According to r²SCAN, rhombohedral MgNb2Ru4Sn (space group R-3m, No. 166) has a density ρ of 9.80 g/cm³, a formation energy with respect to competing phases of -94 meV atom⁻¹ and an E_coh of 5.78 eV per atom.
According to HSE06+D3, trigonal HfSn2S6 (space group P-31m, No. 162) has an enthalpy of formation of -0.9 eV per atom.
At the isotropic Eliashberg theory in r²SCAN level, cubic NiCu3 (space group Pm-3m, No. 221) shows a Tc (iso. Eliashberg, r2SCAN, incl. any SOC correction) of 0.0 K.
At the Boltzmann equation in r²SCAN level, monoclinic Sr3Nb4O8Te (space group P21/m, No. 11) (temperature: 300) shows a mean fractional phonon linewidth at T = 300 K from r²SCAN Boltzmann transport calculations of 0.86 % and a relative coherence contribution to the lattice thermal conductivity at 300 K (BTE, r2SCAN) of 3.32 %.
At the r²SCAN level, CrB-type ScSi (space group Cmcm) (spin-orbit: if heavy) shows a minimum over directions of the phonon-limited resistivity ρ at 300 K (r2SCAN, with SOC correction if any) of 8.71 μΩ·cm, a maximum-to-minimum directional resistivity ratio from r2SCAN with any spin-orbit coupling correction of 5.42, an electrical resistivity due to phonon scattering at 77 K in the Ziman approximation, using r2SCAN with any correction for spin-orbit interaction of 1.43 μΩ·cm, a phonon-limited TCR at 300 K (r2SCAN, including any SOC correction) of 0.411 % per K, a Drude momentum relaxation time of electrons at 300 K in r2SCAN, with any spin-orbit coupling correction included of 17.2 fs and a ħω_p (r²SCAN) of 4.01 eV.
At the r²SCAN level, tetragonal SrCu2Si2 (space group I4/mmm, No. 139) shows a density ρ of 5.22 g/cm³, a formation energy with respect to competing phases of 16 meV atom⁻¹, an E_coh of 4.16 eV per atom and an electronic DOS g(EF) of 0.31 per eV per atom.
According to HSE06, orthorhombic ordered LuI0.5Br2.5 (space group Fdd2, No. 43) has a calculated electronic band gap of 4.8 eV.
At the phonons at Γ and the response to a field (r²SCAN+rVV10) level, cubic NaBiSe2 (space group Fd-3m, No. 227) (temperature: 600, bands: hse06, carriers: electrons, doping: 19) shows a static relative permittivity supplied to AMSET of 45.1 and an effective phonon energy for polar optical scattering of 20 meV.
According to r²SCAN, monoclinic Bi2Ti4O11 (space group C2/c, No. 15) has a density ρ of 6.24 g/cm³, a formation energy with respect to competing phases of -5 meV atom⁻¹ and an E_coh of 5.96 eV per atom. When Bi2Ti4O11 (C2/c) is measured, the density is 6.1 g/cm³ (single crystal, pycnometric).
According to r²SCAN, monoclinic Ti6IrNbO16 (space group C2/m, No. 12) has a net magnetization of 0.0 Bohr magnetons per atom.
According to Boltzmann equation in r²SCAN, monoclinic MgTa4O11 (space group C2, No. 5) (temperature: 300) has a Tr(κL)/3 at 300 K from DFT (r2SCAN) and the Boltzmann transport equation of 3.91 W m-1 K-1, a mean fractional phonon linewidth at T = 300 K from r²SCAN Boltzmann transport calculations of 2.24 % and a relative coherence contribution to the lattice thermal conductivity at 300 K (BTE, r2SCAN) of 17.32 %.
At the r²SCAN level, monoclinic Y2Ge2O7 (space group C2/m, No. 12) shows a net magnetization of 0.0 Bohr magnetons per atom.
At the HSE06 level, monoclinic Nb2SiTe4 (space group P21/c, No. 14) shows a calculated electronic band gap of 0.3 eV. Measurements on it find a band gap of 0.3 eV (monoclinic layered, single crystal, 77 K, ARPES).
At the r²SCAN level, tetragonal Co3ZnSi2 (space group P4/mmm, No. 123) shows a rigidity modulus of 101 GPa and a tensile modulus of 260 GPa.
According to r²SCAN+rVV10, a tetragonal Hf2Sb3(110) slab (space group P4/nmm, No. 129) has a work function of 4.3 eV.
At the r²SCAN level, cubic LiFe3Te4 (space group P-43m, No. 215) shows a volume per atom of 29 Å³ per atom.
At the r²SCAN level, tetragonal CaPt2O4 (space group P42/mmc, No. 131) shows an enthalpy of formation of -1.3 eV per atom.
At the HSE06 level, orthorhombic Y3GaTe6 (space group Cmc21, No. 36) shows a calculated electronic band gap of 1.4 eV.
At the r²SCAN+rVV10 level, monoclinic Nb2MoO8 (space group P21, No. 4) shows an enthalpy of formation of -2.6 eV per atom.
At the HSE06 level, Li2AuAlAs2 (space group I-42d) shows a calculated direct gap Eg^dir of 0.88 eV and a density ρ of 6.00 g/cm³.
At the r²SCAN level, orthorhombic LaSiP2F (space group Pca21, No. 29) shows a rigidity modulus of 47 GPa and a tensile modulus of 119 GPa.
According to r²SCAN+rVV10, trigonal Ga3Mo4Se10S (space group P3, No. 143) has an enthalpy of formation of -0.7 eV per atom.
According to r²SCAN, a monoclinic Cs2Bi2V2WO12(110) slab (space group C2/c, No. 15) (remark: perhaps lowered by a distortion) has a surface energy of 0.3 J/m^2.
At the r²SCAN+rVV10 level, tetragonal Mo(PO4)N (space group P4/n, No. 85) shows a net magnetization of 0.0 Bohr magnetons per atom.
At the Boltzmann equation in PET-OMat, on a structure that the potential relaxed and DFT didn't level, rhombohedral KFeO2 (space group R-3m, No. 166) (temperature: 300) shows an average κL at 300 K (MLIP, BTE) of 6.92 W m-1 K-1, a lattice thermal conductivity along the most conductive direction at 300 K from the Boltzmann transport equation with a machine-learned potential of 7.38 W m-1 K-1, a lowest directional lattice thermal conductivity at 300 K from the Boltzmann transport equation with a machine-learning interatomic potential of 6.00 W m-1 K-1, a lattice thermal conductivity anisotropy ratio κ_max/κ_min at 300 K (BTE, machine-learned potential) of 1.23, an average isotopically pure lattice thermal conductivity at 300 K (BTE, machine-learning potential) of 6.96 W m-1 K-1 and an average fractional linewidth Γ/ω at T = 300 K from the phonon BTE with an ML potential of 3.52 %.
At the r²SCAN level, monoclinic Li2C6H2O4·2H2O (space group C2/m, No. 12) shows a net magnetization of 0.0 Bohr magnetons per atom.
According to r²SCAN, tetragonal TiVCo2Sb2 (space group I-42d, No. 122) has a bulk modulus B of 142 GPa.
According to HSE06, orthorhombic MgGeN2 (space group Pca21, No. 29) has a calculated electronic band gap of 4.1 eV. Experiment gives MgGeN2 (Pna21) a band gap of 4.28 eV (film, optical transmittance).
At the r²SCAN+rVV10 level, rhombohedral ordered WSe1.5S0.5 (space group R3m, No. 160) shows a net magnetization of 0.0 Bohr magnetons per atom.
At the r²SCAN level, an orthorhombic V2Ni2Ga2Ge7(010) slab (space group Imm2, No. 44) (no spin) shows a work function of 4.5 eV.
According to r²SCAN+rVV10, the (103) surface of InAsS3 (space group Pnma) has a surface energy of 0.2 J/m^2.
According to r²SCAN, Cu3Ta7O19 (space group P63/m) has a volume per atom of 12 Å³ per atom.